Computed values

* VInCd2As4 [I-4], (001) plane strained biaxially by -0.75%: HSE03 computed energy gap 0.27 eV
* SbSe2 [C2/m], in the AsSe2 lattice: DFT (LDA) (remark: doubtful: the gap is so narrow that the bands may be inverted) CBM effective mass 0.22 m0
* TaNbC2 [Cm]: DFT-PBEsol volume per atom 11.0 A^3/atom
* ZrScP2 [R-3m], +2.4% strain applied along the [0001] axis: optB88-vdW electronic density of states near the Fermi level (within about 0.2 eV) 0.406 states/eV per atom, average v_F 5.891 10⁵ m/s
* PtIrBaO6 [P312], (0001) plane strained biaxially by +1%: DFT-HSE06 largest single-site spin moment (m_max) 1.466 Bohr magnetons, E_strained − E_unstrained 2.043 meV per atom, average in-plane normal stress (+ tensile, − compressive) 2.300 GPa
* NbRh8 [I4/mmm]: DFT-PBEsol electronic density of states near the Fermi level (within about 0.2 eV) 1.124 states/eV per atom
* Rb2Sn2AsBi [P3m1]: PBEsol+D3(BJ) volume per atom 34.2 A^3/atom
* Zn2Hg2CdS5 [R3m]: r²SCAN-L (remark: doubtful: it includes the strain energy of another functional's geometry) heat of formation -0.56 eV per atom
* InGeS3 [C2/m], under an applied pressure of 1 GPa: HSE06+D3(BJ) computed energy gap 1.48 eV
* VPbF6 [R-3], in the PbMoF6 lattice: DFT-PBEsol electronic density of states near the Fermi level (within about 0.2 eV) 0.943 states/eV per atom, spin polarization near E_F 100 %
* Pt3Co [Pm-3m], (110) plane strained biaxially by +2%: PBEsol+SOC electronic density of states near the Fermi level (within about 0.2 eV) 1.438 states/eV per atom, largest single-site spin moment (m_max) 1.896 Bohr magnetons, magnitude of the largest atomic orbital magnetic moment 0.064 Bohr magnetons; vs expt.: unstrained Pt3Co (Pm-3m): ordered moment 1.64 μB (for Co, polarized neutron diffraction)
* tetragonal scheelite BiVO4 [I41/a], +1.6% biaxial strain in the (001) plane: r²SCAN+SOC direction-averaged hole mass m_h (harmonic mean) 1.125 m0, E_strained − E_unstrained 4.343 meV per atom, average in-plane normal stress (+ tensile, − compressive) 3.336 GPa
* NiCuRb2Cl6 [P-3m1], (0001) plane strained biaxially by +1%: DFT-HSE06 net magnetization 0.30 μB/atom
* Ni2CoFe4 [Fmm2], (001) plane strained biaxially by +3%: DFT-r2SCAN net magnetization 2.04 μB/atom
* Pb2Cd2SnSe5 [P-1]: MACE-MPA-0 (machine-learned potential) volume per atom 26.9 A^3/atom
* Sn2Ir5 [P4/mmm]: MACE-MPA-0 (machine-learned potential) B_0 187 GPa
* Li2CN2 [I4/mmm], (001) plane strained biaxially by +1%: DFT (LDA) static relative permittivity 5.0
* In9Ir2Ba [P6/mmm]: MACE-MPA-0 (machine-learned potential) heat of formation -0.27 eV per atom
* Pd7NiZr4Mg4 [Cm]: DFT-r2SCAN volume per atom 17.6 A^3/atom
* ZrK2F4Br2 [I4/mmm]: SevenNet-0 (machine-learned potential) volume per atom 25.8 A^3/atom
* Re2Cr5 [I4/mmm]: PET-OMat-S (machine-learned potential) volume per atom 12.6 A^3/atom
* B2 AlIr [Pm-3m], +1.5% [001] uniaxial strain, lateral dimensions fixed: DFT-PBEsol E_strained − E_unstrained 3.353 meV per atom, uniaxial stress (+ tensile, − compressive) 4.622 GPa
* PrSeCl [P4/nmm]: DFT-PBEsol B_0 71 GPa
* FeSbSe [P2_1/c], (001) plane strained biaxially by -2.4%: DFT-r2SCAN distance from Fe to its farthest first-shell neighbor 2.807 Å, out-of-plane strain ε_⊥ for the (001) orientation 1.031 %